Computed values

W4Nb3 [I4/mmm] by r²SCAN+SOC => V/N 17 Å^3/atom
La2Ni2AsP [P-6m2] by LAK => V/N 21 Å^3/atom
Nb<sub>2</sub>Au<sub>3</sub> [Fmmm, No. 69] by PET-OMAD-S (machine-learned potential) => V/N 17 Å^3/atom
LiSc2NbO6 [R3] by HSE06 => V/N 12 Å^3/atom
FeIrSi<sub>2</sub> [P4/mmm, No. 123] by r²SCAN => V/N 12 Å^3/atom
K3HCl2 [P-3m1], -0.75% uniaxial strain along [11-20] by PET-OMat-S (machine-learned potential) => V/N 30 Å^3/atom
WTi<sub>3</sub> [Cmmm, No. 65] by r²SCAN => V/N 17 Å^3/atom
rutile vanadium(IV) oxide, (110) biaxial strain, ε = +1.5% by HSEsol => V/N 10 Å^3/atom [measured: unstrained VO2 (P42/mnm): volume 9.77 Å³/atom (diffraction)]
CrLi<sub>8</sub> [I4/mmm, No. 139] by MACE-MPA-0 (machine-learned potential) (remark: doubtful: it relaxed to a cell whose proportions differ from the given one's by over 8%) => V/N 20 Å^3/atom
BaPdGe3 [I4mm], -1% uniaxial strain along [110] by HISS => V/N 21 Å^3/atom
SnSi<sub>3</sub> [Pmmn, No. 59] by WC => V/N 24 Å^3/atom
rock-salt AlP [Fm-3m] by PBEsol => V/N 16 Å^3/atom
InGa3P4 [Pm] by PET-OMat-S (machine-learned potential) => V/N 22 Å^3/atom
Al2O3 [R3m], +1.2% biaxial strain in the (10-10) plane by rMS-RPBEl => V/N 9 Å^3/atom [measured: unstrained Al2O3 (R-3c): volume 8.47 Å³/atom (300 K, diffraction)]
Sc3GaN [Pm-3m] by LDA => V/N 16 Å^3/atom
Pt<sub>2</sub>CuIn [Fm-3m, No. 225] by PET-OMat-S (machine-learned potential) => V/N 16 Å^3/atom